## MgWO4 (space group C2/m)
r2SCAN+U results
incompressibility: 94 GPa
experiment: MgWO4 (P2/c): bulk modulus 144 GPa (single crystal, high-pressure single-crystal diffraction of Macavei and Schulz)

## cryolite-type sodium hexafluoromanganate(III)
r2SCAN+U results
shear modulus G: 23 GPa
elastic modulus (E): 61 GPa

## AlSi8As (space group No. 160)
DFT-HSE06 results
calculated band gap: 0.51 eV

## MgAlAsSe (space group No. 160), temperature: 300
r2SCAN+rVV10 results
κph ∥ c (300 K, BTE, r2SCAN): 20.72 W/m-K

## Li2La2Pr4Ga (space group No. 139)
DFT-PBEsol results
lowest zone-center optical phonon frequency: 27 1/cm
maximum phonon frequency ω_max at the Gamma point (no NAC): 326 1/cm
in-phase vibration frequency of La and its periodic replicas: 63 1/cm

## Ca3NdO4 (space group No. 166)
DFT-r2SCAN results
reflectance difference between polarizations at 633 nm: 16 points
mean interband contribution to Im ε between 800 and 2500 nm: 0.0
average 700–1350 nm optical absorption per particle volume for a small spherical nanoparticle in water: 31.5 μm² per μm³
average 400–700 nm optical absorption per particle volume for a small spherical nanoparticle in water: 13.5 μm² per μm³

## Al2BiAs (space group No. 122)
r2SCAN's bands fitted to HSE06's (with spin-orbit coupling) results
input bandgap (HSE06+SOC): 1.14 eV

## CaLaAg2O4 (space group P4/mmm), (103) surface
DFT-r2SCAN results
remark: perhaps lowered by a distortion
E_surf: 0.47 J m⁻²

## Fe2GeS4 (space group P-42m), (100) surface
DFT-r2SCAN results
ionization potential (IP): 5.48 eV

## Ba2PI (space group No. 160)
r2SCAN+rVV10 results
average volume per atom: 39.9 A^3/atom

## MnBe2Al4 (space group Cmcm)
DFT-r2SCAN results
formation energy: 0.02 eV/atom

## ZrSn2O6 (space group No. 12), temperature: 300
Boltzmann equation in r2SCAN results
avg. lattice thermal conductivity (LTC) at 300 K with the r2SCAN meta-GGA: 20.9 W/m-K
r2SCAN BTE phonon thermal conductivity κph in the direction of poorest heat conduction at 300 K: 10.48 W/m-K
ratio of largest to smallest principal lattice thermal conductivity at 300 K from the phonon Boltzmann equation at the r²SCAN level: 3.48
mean relative spectral width of the phonon modes at 300 K from Boltzmann transport theory at the r²SCAN level: 1.19 %
r2SCAN BTE coherent share of κ_lat at 300 K: 1.28 %

## HfRuP (space group No. 189), spin-orbit: if heavy
Eliashberg theory (on r2SCAN's linear response, with PBEsol's spin-orbit correction) results
isotropic Eliashberg Tc (r2SCAN, SOC-corrected where applicable): 16.2 K
Tc (anisotropic Eliashberg, r2SCAN, any SOC correction included): 17.5 K
EPC constant λ (r2SCAN, SOC-corrected where applicable): 1.51
r2SCAN logarithmically averaged phonon energy ħω_log, with the spin-orbit coupling correction if any: 12.8 meV
linear specific heat coefficient γel (r2SCAN, incl. any SOC correction): 12.82 mJ/(mol K²)
clean-limit London penetration depth (r2SCAN, with any spin-orbit correction): 104 nm

## Zn2AuGaTe4 (space group No. 121)
DFT-r2SCAN results
crystallographic density Dx: 6.44 g/cc
E_hull (compound itself excluded from the hull): 20 meV per atom
cohesive energy of the solid: 2.69 eV/atom

## TiVC2 (space group No. 227)
DFT-r2SCAN results
formation energy: -0.77 eV/atom

## K2Ba6Cd7Sn9Ge30 (space group No. 146), (21-31) slab
r2SCAN+rVV10 results
remark: may be polar
E_surf: 0.79 J m⁻²

## InTaBr3 (space group R-3)
DFT-r2SCAN results
formation energy: -0.86 eV/atom

## Te8S (space group No. 5), temperature: 300, bands: hse06, carriers: holes, doping: 19
r2SCAN's bands fitted to HSE06's (with spin-orbit coupling) results
input bandgap (HSE06+SOC): 0.63 eV

## potassium metavanadate (space group No. 15)
r2SCAN+rVV10 results
crystallographic density Dx: 2.49 g/cc
E_hull (compound itself excluded from the hull): 42 meV per atom
cohesive energy of the solid: 5.41 eV/atom
experiment: KVO3 (orthorhombic, Pbcm): density 2.848 g/cm³ (calculated from measured cell, X-ray density)

## AlAs (space group P63mc)
DFT-r2SCAN results
shear modulus G: 44 GPa
elastic modulus (E): 111 GPa
experiment: AlAs (F-43m): shear modulus 44 GPa, Young's modulus 116 GPa

## LaSiSb (space group Cmcm), (130) surface
DFT-r2SCAN results
work function Φ: 3.62 eV

## Li2Ti3Pd2AuIn3 (space group No. 156), (01-13) slab
DFT-r2SCAN results
remark: may be polar
E_surf: 1.45 J m⁻²

## MgBeSi2C3 (space group P63/mmc)
r2SCANh results
calculated band gap: 2.45 eV

## calcium silicon nitride (space group No. 33)
r2SCAN, for one domain at 0 K results
absolute value of the piezoelectric charge constant d33 along the c axis: 7.1 pC/N

## Cr2TiV2O10 (space group No. 2)
r2SCAN+U results
crystallographic density Dx: 3.92 g/cc
E_hull (compound itself excluded from the hull): 34 meV per atom

## Ge2SeS (space group R3m)
r2SCAN+rVV10 results
formation energy: -0.25 eV/atom

## SrBe(CN2)2 (space group No. 62)
r2SCAN+rVV10 results
net spin moment: 0.00 μB/atom

## cuprous sulfate (space group No. 70)
r2SCAN+U results
formation energy: -1.10 eV/atom
experiment: formation enthalpy -179.6 kcal/mol (298 K)

## Fe6Co2Sn (space group No. 148)
DFT-r2SCAN results
crystallographic density Dx: 8.46 g/cc
E_hull (compound itself excluded from the hull): 104 meV per atom
cohesive energy of the solid: 4.52 eV/atom
D(EF): 0.38 per eV per atom

## Li6BP(PO4)2 (space group No. 44), (010) slab
r2SCAN+rVV10 results
E_surf: 0.15 J m⁻²

## bismuth trisulfide (space group No. 11)
DD-r2SCANH with spin-orbit coupling results
lowest direct band-to-band transition energy minus band gap in DD-r2SCANH: 0.20 eV

## Hf4Zr6Co9AuSn2Bi8 (space group No. 81), temperature: 300
DFT-r2SCAN results
κph ∥ c (300 K, BTE, r2SCAN): 8.51 W/m-K